| crystal | symmetry | case | functional | remark | theoretical band gap [eV] | expt. |
|---|---|---|---|---|---|---|
| monoclinic Co-Ga-Al-In compound Co3GaAl2In | C2/m | - | DFT (r2SCAN) | - | 0.00 | - |
| monoclinic TiS3 (titanium sulfide) | P21/m | +4.5% [010]/[001] shear strain | HSE06+D3 | - | 1.04 | unstrained TiS3 (P21/m): band gap 1.3 eV |
| orthorhombic C4NTi5 | Immm | +2.25% biaxial strain in (010), no Poisson relaxation | DFT (r2SCAN) | - | 0.00 | - |
| CaBF5 | Pmn21 | - | DFT (r2SCAN) | - | 8.59 | - |
| orthorhombic Ta-Nb-Ru-Co compound Ta3NbRu3Co | Amm2 | +4.5% [100]/[001] shear strain | DFT (r2SCAN) | - | 0.00 | - |
| Mo3S2Te4 | P3m1 | at 1.5 GPa | DFT (r2SCAN) | - | 0.00 | - |
| V8Ga4BC3 | R3m | +1.6% biaxial strain in the (0001) plane | revTPSS | - | 0.00 | - |
| trigonal ordered Sc0.5Ga0.5N | P3m1 | at 1.5 gigapascals | hybrid DFT (HSE06) | - | 3.40 | - |
| Ni2Mo3O8 | P63mc | -2% biaxial strain in the (0001) plane | DFT (r2SCAN) | doubtful: this method may have relaxed the cell to another structure than the given one | 0.00 | unstrained Ni2Mo3O8 (polar hexagonal A2Mo3O8 (kamiokite type), P63mc): band gap 1.7 eV (single crystal, optical transmittance) |
| PdNb2Se6 (palladium niobium selenide) | - | freestanding sheet | r²SCAN+rVV10 | - | 0.00 | - |
| monoclinic ordered In0.5Al2.5PBi2 | Cm | - | DFT (r2SCAN) | - | 0.00 | - |
| tetragonal Ir-Ni-Cu-Al compound Ir2NiCuAl2 | P4mm | ε_[110] = -3.6%, uniaxial | hybrid DFT (HSE06) | - | 0.00 | - |
| In5Ga2As2Sb5 | R3m | at 1 GPa | DFT (PBEsol) | - | 0.00 | - |
| trigonal ordered Zn2Sn0.5Si0.5O4 | P3m1 | - | DFT (r2SCAN) | - | 1.96 | - |
| ZnIn2GeAs4 | I-42m | on the lattice of ZnIn2SnAs4 | PBEsol0 | - | 0.97 | - |
| orthorhombic ordered Ta0.25Nb0.75Ni2Cu | Fmm2 | at 5 gigapascals | DFT (PBEsol) | - | 0.00 | - |